First-principles data

Cd<sub>2</sub>FN (space group P-3m1)
functional: PBE
formation energy from the elements: -0.35 eV atom⁻¹

AlGaP<sub>2</sub> (space group R3m)
functional: GFN1-xTB (tight binding)
bulk modulus K: 59 GPa

hafnium titanate (HfTiO<sub>4</sub>) (space group P-4m2), P = 3 GPa
functional: r2SCAN
remark: doubtful
effective mass of electrons: 1.17 m_0

monoclinic sodium manganese dioxide
functional: r2SCAN
remark: not the ground state
largest single-site spin moment (m<sub>max</sub>): 3.706 μB
expt.: ordered moment 2.92 μB (for Mn, neutron powder diffraction)

C<sub>2</sub>SiTa (space group P3m1)
functional: PET-OMAD-S (machine-learned potential)
bulk modulus K: 210 GPa

AsGaSe<sub>2</sub>Te (space group R3m)
functional: LDA
D(E) averaged from about 0.2 eV below to about 0.2 eV above E<sub>F</sub>: 0.165 states/eV per atom

bismuth niobate (BiNbO<sub>4</sub>) (space group Cmmm)
functional: r2SCAN
calculated band gap E<sub>g</sub>: 1.61 eV
expt.: BiNbO4 (phase not stated): band gap 3.5 eV

GeO<sub>6</sub>Sc<sub>2</sub>Zn (space group P-6m2), in the unit cell of Sc<sub>2</sub>ZnSiO<sub>6</sub>
functional: RPBE
remark: doubtful: the gap is so narrow that the bands may be crossed or inverted
calculated smallest valence-to-conduction band gap at the same k-point: 0.018 eV

Ba3SrO2Cl4 (space group Cm)
functional: PBE
formation energy from the elements: -2.60 eV atom⁻¹

NiSi<sub>4</sub>V<sub>3</sub> (space group R3)
functional: LAK
remark: doubtful: it includes the strain energy of another functional's geometry
formation energy from the elements: -0.32 eV atom⁻¹

GeIr<sub>3</sub>PdSi (space group Pmma), P = 9 GPa
functional: PET-OMAD-S (machine-learned potential)
volume per atom: 13.6 Å^3/atom

AlN<sub>2</sub>Sc (space group R-3m), +3% uniaxial deformation along [11-20]
functional: AM05
volume per atom: 9.9 Å^3/atom

TiHfC2 (space group P63mc)
functional: LDA
formation energy from the elements: -0.34 eV atom⁻¹

AlInO<sub>3</sub> (space group R3)
functional: PBE
volume per atom: 11.2 Å^3/atom

lithium indium telluride (LiInTe<sub>2</sub>) (space group P3m1), (0001) in-plane biaxial strain of +2.25%
functional: B3LYP
calculated smallest valence-to-conduction band gap at the same k-point: 0.856 eV
expt.: unstrained LiInTe2 (tetragonal, I-42d): band gap 1.5 eV (direct)

pyrite-type ZnSe2 (space group Pa-3), -2% uniaxial strain along [110]
functional: PBEsol
hole conductivity effective mass (directional harmonic mean): 0.340 m_0
strain-induced change in total energy: 2.324 meV atom⁻¹
uniaxial stress σ (positive in tension): -1.829 GPa

Al<sub>10</sub>TaW (space group P312)
functional: SevenNet-l3i5 (machine-learned potential)
remark: without LO-TO splitting
highest Γ-point phonon frequency: 325 1/cm

S<sub>3</sub>SeSn<sub>2</sub>, two-dimensional structure
functional: r2SCAN
remark: doubtful
IP: 6.79 eV

O<sub>8</sub>Ti<sub>3</sub>Zr (space group C222), -3% uniaxial deformation along [001]
functional: PBEsol
unit-cell parameter a: 5.476 Å
unit cell dimension b: 10.03 Å
c-axis length: 5.252 Å
volumetric mass density: 4.180 g/cm³
avg. NN distance r<sub>NN</sub>: 1.929 Å
minimum first-shell distance around Zr: 2.033 Å

CdI2-type tin diselenide
functional: PBE+D3(BJ)
remark: doubtful
average electronic part of the relative permittivity: 13.24
expt.: electronic permittivity 9.4 (along c, infrared reflectivity)

ilmenite-type manganese metastannate (space group R-3)
functional: HSE06
calculated smallest valence-to-conduction band gap at the same k-point: 2.428 eV
largest single-site spin moment (m<sub>max</sub>): 4.583 μB

CdI2-type palladium ditelluride, P = 6 GPa
functional: BLYP
remark: doubtful
mean carrier speed at the Fermi energy: 6.149 10⁵ m/s

InO<sub>4</sub>ScZn (space group R3m), (0001) in-plane biaxial strain of -1%
functional: PBE
unit-cell parameter a: 3.403 Å
c-axis length: 27.07 Å
volumetric mass density: 5.306 g/cm³
avg. NN distance r<sub>NN</sub>: 2.048 Å
minimum first-shell distance around Zn: 1.997 Å
first-shell Zn bond distance (max.): 2.052 Å

S<sub>4</sub>SnZr (space group P3m1)
functional: r2SCAN+D3(BJ)
formation energy from the elements: -1.22 eV atom⁻¹

Ge<sub>2</sub>Hf<sub>3</sub> (space group P4/mbm), +3.6% uniaxial deformation along [110]
functional: r2SCAN
volume per atom: 19.0 Å^3/atom

WMoS2Se2 (space group P-6m2), +1.5% biaxial strain in the (0001) plane
functional: GFN1-xTB (tight binding)
remark: doubtful: it relaxed to a cell whose proportions differ from the given one's by over 8%
volume per atom: 18.7 Å^3/atom

CsCl-type cobalt aluminide
functional: AM05
D(E) averaged from about 0.2 eV below to about 0.2 eV above E<sub>F</sub>: 0.396 states/eV per atom

ZrAuSiAs (space group P4/nmm)
functional: PBEsol
D(E) averaged from about 0.2 eV below to about 0.2 eV above E<sub>F</sub>: 0.219 states/eV per atom

zincblende gallium nitride (space group F-43m), +3% biaxial strain in (110), no Poisson relaxation
functional: PBEsol
calculated smallest valence-to-conduction band gap at the same k-point: 1.221 eV
expt.: unstrained GaN (zincblende, F-43m): band gap 3.23 eV (direct, modulated photoreflectance)

BiSb<sub>3</sub>SeTe<sub>5</sub> (space group Cm)
functional: r2SCAN+D3(BJ)
hole conductivity effective mass (directional harmonic mean): 0.112 m_0

ordered PbSe0.25S0.25Te0.5 (space group P2/m)
functional: PBE
remark: doubtful
effective mass of electrons: 0.12 m_0

Mg<sub>2</sub>SSe<sub>5</sub>Zn<sub>4</sub> (space group P3m1)
functional: PBE
elastic stiffness c13: 32.25 GPa
elastic stiffness c33: 102.2 GPa
elastic stiffness c44: 17.43 GPa